rhombohedral AlBiInSb (R3m), neutral Sb-site vacancy, 28-atom cell, from the pure elements
functional: DFT (PBE)
remark: doubtful
formation energy: 2.2 eV

LiMnS2 (R-3m), (11-20) surface, 3.5 Å film
functional: DFT (PBE)
remark: not the ground state
work function: 4.8 eV

tetragonal potassium iron arsenide KFe₂As₂ (I4/mmm), neutral As-on-Fe antisite, 25-atom cell
functional: DFT (LDA)
density of states within about 0.4 eV of the Fermi level: 0.728 states/eV per atom
spin polarisation near the Fermi level: -12.42 %
net spin moment of the cell: 1.416 μB
largest spin moment on one atom: 1.020 μB

hexagonal Re-Co compound Re₃Co (101̄0) surface (P6₃/mmc), 13.8 Å film
functional: DFT (PBEsol)
density of states within about 0.2 eV of the Fermi level: 0.906 states/eV per atom

orthorhombic ruthenium silicide Ru₅Si₃ (100) surface (Pbam), 5.2 Å film
functional: PET-OMat-S (machine-learned potential)
surface energy: 2.4 J/m2

Mg2SnSiN4 (I-4), Al substituting for Si, 1 in 4
functional: PBE+D3
remark: doubtful
net spin moment of the cell: 0.000 μB
largest spin moment on one atom: 0.000 μB

ilmenite-type O₃SnZn (0001) surface, 14.3 Å film
functional: DFT (PBEsol)
ionization potential: 7.0 eV

monoclinic Al₂InO₈ScZn₂ (C2/m)
functional: MACE-MPA-0+D3(BJ) (machine-learned potential)
shear modulus (Hill average): 76.31 GPa
Young's modulus (Hill average): 199.5 GPa
highest zone-centre vibration of the computed cell: 653.6 cm⁻¹
energy of mixing from ZnScAlO4 and ZnInAlO4 in the Imma structure: 9.276 meV/atom
Poisson's ratio (Hill average): 0.307
longitudinal speed of sound in a polycrystal: 7.362 km/s

tetragonal hafnium titanium oxide HfTiO₄ (I4̄m2), Ta incorporated on the Ti sublattice, 1 in 5
functional: DFT (PBE)
remark: doubtful
net spin moment of the cell: 0.123 μB
largest spin moment on one atom: 0.029 μB

tetragonal O₃SrTi (I4/mcm)
functional: DFT (PBE)
volume: 12 Å³/atom
experiment: volume 11.84 Å³/atom (diffraction)

SnSi4C5 (R3m)
functional: MACE-MPA-0+D3(BJ) (machine-learned potential)
shear modulus (Hill average): 131.1 GPa
Young's modulus (Hill average): 324.3 GPa
elastic constant C11: 391.6 GPa
elastic constant C12: 119.6 GPa
elastic constant C13: 85.49 GPa
elastic constant C33: 485.4 GPa

Zn4TeSSe2 (Cm)
functional: DFT (r2SCAN)
hole mass (harmonic mean over directions): 0.287 m_e
energy of mixing from Zn2SSe and Zn2TeSe in the Cm structure: 22.35 meV/atom

rhombohedral scandium indium nitride Sc₄InN₅ (R3̄m), neutral N-site vacancy (site 1 of 3), 30-atom cell
functional: SCAN
computed widest gap near the Fermi level: 0.549 eV
computed gap between filled and empty levels: 0.000 eV

Sb₂Te₃, neutral Sb-site vacancy in a sheet, 35-atom cell, Te-rich
functional: WC
remark: doubtful: it includes the strain energy of another functional's geometry
formation energy: 1.9 eV

In2AuSb3 (Imm2), (010) surface, 20.9 Å film
functional: DFT (PBE)
density of states within about 0.2 eV of the Fermi level: 0.517 states/eV per atom

ZrTi3O8 (Cmmm), neutral Zr-on-Ti antisite (site 1 of 2), 24-atom cell, from the pure elements
functional: DFT (PBE)
remark: doubtful: it includes the strain energy of another functional's geometry
formation energy: -0.6 eV